Li2GeI4 [C2/m], on the lattice of Li2SnI4
functional: rev-vdW-DF2
calculated E_gap: 2.2 eV

PbTiZrN2 [Cmcm, orthorhombic]
functional: HSE06
calculated E_gap: 0.0 eV

BiSrBO4 [C2/m, monoclinic], in the BaBiBO4 lattice
functional: HSE06
calculated E_gap: 4.1 eV

AuBa2P [Fm-3m, cubic], +0.75% equibiaxial strain in (111)
functional: HISS+SOC
calculated E_gap: 1.1 eV

Sn2AsS [R-3m, rhombohedral]
functional: r2SCAN
calculated E_gap: 0.0 eV

K2NaNbO4 [I-4]
functional: HISS+SOC
calculated E_gap: 6.3 eV

PdV4Si5 [P4/mmm, tetragonal]
functional: r2SCAN+SOC
calculated E_gap: 0.0 eV

Au3Li2NaC6 [R32, rhombohedral]
functional: DD-RSH-CAM
calculated E_gap: 3.3 eV

NiCo3AgNb [R3m, rhombohedral], +1.5% equibiaxial strain in (0001)
functional: HSE06
calculated E_gap: 0.0 eV

Al [Fm-3m, cubic], +2.25% shear, axes [001] and [110]
functional: HSE12s
calculated E_gap: 0.0 eV
experimental value: unstrained Al (Fm-3m): band gap 0 eV (a metal, no gap)

MgSr2BaSi2O8 [P-3m1, trigonal]
functional: CAM-B3LYP
calculated E_gap: 9.9 eV

ZnRu3V2 [P4/mmm, tetragonal], [001] axis strained uniaxially by -0.8%
functional: PBEsol
calculated E_gap: 0.0 eV

CoNb2 [I4/mcm, tetragonal], (110) in-plane biaxial strain of +3%, no out-of-plane cell relaxation
functional: r2SCAN+rVV10
calculated E_gap: 0.0 eV

MnP-type NiSi [Pnma], +1.5% uniaxial strain along [010]
functional: HSE06
calculated E_gap: 0.0 eV
experimental value: unstrained NiSi (Pnma): band gap 0 eV (a metal, no gap)

RbLiMgS2 [I-4m2]
functional: HSE06
calculated E_gap: 4.3 eV

Zr3W [Immm], on the lattice of Ta3W
functional: HSEsol+SOC
calculated E_gap: 0.0 eV